| Formula | Space group | Case | Functional | Remark | Result | expt. |
|---|---|---|---|---|---|---|
| NaAgLu₂O₄ | I4̄m2 | - | DFT-PBE | - | calculated min. direct gap 2.402 eV | - |
| Ta3Mo2CrN6 | C2/m | -1.5% biaxial strain in the (001) plane | DFT-r2SCAN | - | calculated band-gap energy 0.00 eV | - |
| NiAl2O4 | Fd-3m | +0.75% uniaxial strain along [110] | DFT-PBEsol | doubtful | DOS near E_F (about ±0.4 eV) 0.414 states/eV per atom; electron spin polarization in an energy window around E_F -99.87 % | - |
| RbNaCO₃ | P3m1 | - | PET-OMAD-S (machine-learned potential) | - | V/N 15.8 Å³/atom | - |
| Ag₇MnAs₄ | P4̄2m | under 1 GPa | DFT-PBE | - | magnetization M 0.25 μB/atom | - |
| rock-salt PbSe | Fm-3m | - | DFT-PBE | without LO-TO splitting | highest-frequency Γ mode without LO–TO splitting 32 cm⁻¹ | zone-centre TO phonon = 44 cm⁻¹ (NaCl type, 77 K) |
| cobalt pentlandite (Co₉S₈) | - | (110) plane strained biaxially by +1.5% | revTPSS | - | DOS near E_F (about ±0.4 eV) 0.452 states/eV per atom | - |
| CdZn₅STe₅ | P3m1 | - | DFT-PBE | - | direction-averaged hole mass m_h (harmonic mean) 0.296 mₑ | - |
| L11 NiCu | - | under 6 GPa | DFT-PBEsol | - | calculated band-gap energy 0.00 eV | - |
| ordered Ge₀.₁Si₀.₉ | I4̄ | - | DFT-PBE | - | E_form 0.00 eV atom⁻¹ | - |
| TaSnS₄ | - | free-standing 2D crystal, with the lattice vectors of TaSnSe₄ | DFT-PBE | - | DOS near E_F (about ±0.2 eV) 0.270 states/eV per atom | - |
| VO₂ (vanadium(IV) oxide) | I4₁/amd | - | SCAN | doubtful: it includes the strain energy of another functional's geometry | E_form -2.62 eV atom⁻¹ | VO2 (α): formation enthalpy = -715.5 kJ/mol (298 K) |
| CoCu₂ | Fm3̄m | - | DFT-r2SCAN | - | V/N 14.1 Å³/atom | - |
| cubic perovskite potassium cadmium trifluoride | - | - | DFT-PBEsol | without LO-TO splitting | highest-frequency Γ mode without LO–TO splitting 437 cm⁻¹ | - |
| γ-tungstic oxide | - | (001) plane strained biaxially by -1.6% | DFT-PBE | - | conduction-band effective mass 0.46 mₑ | unstrained WO3 (P21/c): electron mass = 0.9 m_e (298 K, approximate value) |
| ordered Sn₁.₅Si₀.₅C | Cm | - | DFT-PBEsol | - | V/N 18.6 Å³/atom | - |
| V9Mn3B8 | P2/m | - | DFT-PBE | - | largest local magnetic moment (spin contribution) 0.000 μB | - |
| Co₃NiSi₄ | P2₁ | (100) plane strained biaxially by +4.5% | DFT-PBE | - | unit-cell edge length a 4.309 angstrom; unit-cell edge length b 4.659 angstrom; unit-cell edge length c 9.323 angstrom; crystallographic density D_x 6.172 g/cm³; average nearest-neighbor distance 2.307 angstrom; min. Co–1NN distance 2.298 angstrom | - |
| RhPtO₄ | Pmmm | (001) plane strained biaxially by -1.2% | DFT-PBE | - | longest Rh bond length in the first coordination shell 2.006 angstrom; strain perpendicular to the (001) plane 0.708 % | - |
| GeSi₂P₄ | P2₁/m | - | DFT-PBEsol | - | unit-cell edge length a 9.636 angstrom; unit-cell edge length b 3.715 angstrom; unit-cell edge length c 9.826 angstrom; crystallographic density D_x 2.736 g/cm³; average nearest-neighbor distance 2.263 angstrom; interaxial angle β in the conventional cell 119.3 deg | - |
| Ba₂TiRuO₆ | P4/mmm | (001) plane strained biaxially by -1.5% | TPSS | - | calculated band-gap energy 0.00 eV | - |
| willemite-II Si3N4 | I-43d | +2% biaxial strain in the (001) plane | DFT-PBE | - | crystallographic density D_x 3.346 g/cm³; average nearest-neighbor distance 1.765 angstrom; min. N–1NN distance 1.765 angstrom; longest N bond length in the first coordination shell 1.772 angstrom; strain perpendicular to the (001) plane -2.004 % | unstrained Si3N4 (P63/m): density = 3.21 g/cm³ (ceramic, 298 K, hot-pressed with 1% MgO, buoyancy) |
| Mg2CdPb | Pmm2 | -3% biaxial strain in the (100) plane | RPBE | doubtful | strain energy 7.201 meV atom⁻¹ | - |
| Ge₁₁C₃ | Cm | - | PET-OMAD-S (machine-learned potential) | - | bulk modulus B_0 95 GPa | - |
| SrAgAs | P6₃/mmc | - | DFT-r2SCAN | - | V/N 25.0 Å³/atom | volume = 24.55 Å³/atom (diffraction) |
| double perovskite cesium sodium indium chloride | - | (001) plane strained biaxially by -1.6% | optB88-vdW | - | conduction-band effective mass 0.44 mₑ | - |
| rock-salt hafnium mononitride | - | - | PET-OMat-S (machine-learned potential) | - | V/N 11.6 Å³/atom | volume = 11.53 Å³/atom (diffraction) |
| ordered LiCl₀.₇₅Br₀.₂₅ | C2/m | (001) plane strained biaxially by +3% | MACE-MPA-0 (machine-learned potential) | - | V/N 18.9 Å³/atom | - |
| InBeP | P4/nmm | - | DFT-HSE06 | - | calculated band-gap energy 0.00 eV | - |
| PdNiTe4 | P2/m | +3% biaxial strain in the (001) plane | LDA (VWN) | - | DOS near E_F (about ±0.2 eV) 0.509 states/eV per atom | - |
| γ′-Fe₄C | Pm3̄m | +0.8% uniaxial deformation along [110] | PET-OMat-S (machine-learned potential) | - | V/N 10.7 Å³/atom | - |
| A15 trivanadium silicide | Pm3̄n | under 12 GPa | DFT-r2SCAN | - | V/N 12.2 Å³/atom | V3Si (Pm-3n) at ambient pressure: volume = 13.24 Å³/atom (diffraction) |